Computed values

## HfO2(001) surface (Pbca), t_film = 5.1 Å
PET-OMAD-S (machine-learned potential) results
surface energy: 1.63 J/m²

## HfPdSi (Pnma)
PBE results
volume: 16.3 Å³ per atom
observed: volume = 16.05 Å³/atom (diffraction)

## Ga2Y (P6/mmm)
PBE results
lattice constant a: 4.234 Å
lattice constant c: 4.106 Å
density: 5.947 g/cm³
mean distance to the nearest neighbour: 2.694 Å
shortest distance between two atoms: 2.445 Å
observed: a = 4.217, c = 4.111 Å (diffraction)

## Fe4AsP (P4mm)
PBE results
remark: not the ground state
lattice constant a: 3.579 Å
lattice constant c: 5.718 Å

## Pt2GeSi (P21/m), Zn substituting for Pt (site 2 of 2), 12.5% Zn
PBE results
density of states within about 0.4 eV of the Fermi level: 0.321 states/eV per atom

## In2S3 (R-3c), (0001) surface, 5.9 Å film
RPBE results
calculated smallest direct gap: 1.533 eV
observed: bulk In2S3 (β, tetragonal, spinel type, I41/amd): smallest direct gap = 2.03 eV

## Sn2S3Se (Cm), 2D sheet, thickness of 2 layers
r2SCAN+rVV10 results
remark: doubtful
electron affinity: 5.13 eV

## PbSn7S2Se2Te4 (P1)
PBEsol results
energy of mixing from Pb4SSeTe2 and Sn4SSeTe2 in the C2/m structure: 1.359 meV/atom

## AlB5P5N (P31m)
PBE results
volume: 11.8 Å³ per atom

## SnGe (P3m1), neutral Sn vacancy (site 1 of 4), 32-atom cell, Ge-rich
PBE results
remark: doubtful: it includes the strain energy of another functional's geometry
formation energy: 1.44 eV

## Hg4Se3S (P-43m)
RPBE+D3 results
volume: 29.2 Å³ per atom

## Sn4SeTe3 (C2/m), Al-on-Sn substitution (Al_Sn) (next to 2 Se and 4 Te), 6.25% Al-doped
PBEsol results
remark: doubtful: the cells may differ in a second way, such as a distortion that only some of them made, so their differences needn't come from the stated change
lattice constant a: 14.54 Å
lattice constant b: 4.359 Å
lattice constant c: 7.599 Å
change in volume per atom: -0.398 %

## WZ AlAs, neutral native Al interstitial (Al_i), supercell of 36 atoms, under arsenic-rich conditions
MACE-MPA-0 (machine-learned potential) results
formation energy: 2.67 eV

## Ni2Pd2Co(110) surface (I4mm), t_film = 3.7 Å
PBEsol results
net magnetic moment: 0.87 μB per atom

## MoSeTe (Pmn2_1)
PBE+D3(BJ) results
volume: 21.9 Å³ per atom

## Co2NiSi6 (I4/mmm), (101) surface, 11.1 Å film
PBEsol results
density of states within about 0.2 eV of the Fermi level: 0.383 states/eV per atom

## GaAs(0001) surface (R-3m), t_film = 20.0 Å
PBEsol results
work function: 4.30 eV
observed: GaAs (zincblende, F-43m): work function = 4.71 eV

## AlGaBiInSb4 (I-4)
optB86b-vdW results
formation energy: 0.06 eV per atom

## ZrNBr (Pmmn), sheet, 1 layer
LDA results
ionization potential: 6.65 eV

## InPb, (010) film, about 10 Å thick ({110} on the underlying cubic axes), with Mg for the outermost In
PBEsol results
remark: doubtful
density of states within about 0.2 eV of the Fermi level: 0.525 states/eV per atom

## GaIn2Sc3N6 (C2/m)
PBE results
mean distance from In to its 6 nearest neighbours: 2.307 Å
mean distance from Ga to its 6 nearest neighbours: 2.214 Å

## SnSSe (P3m1), sheet, 3 layers
MACE-MPA-0+D3(BJ) (machine-learned potential) results
cleavage energy: 0.40 J/m²

## Cd2ZnSTe2 (P3m1), (11-20) surface, 8.6 Å film
HSE06@PBE results
calculated smallest direct gap: 2.261 eV

## PdFe(11-20) surface (R-3m), t_film = 5.3 Å
PBEsol results
mean distance to the nearest neighbour: 2.488 Å
distance between the film's outermost nuclei: 4.029 Å
shortest distance between two atoms: 2.409 Å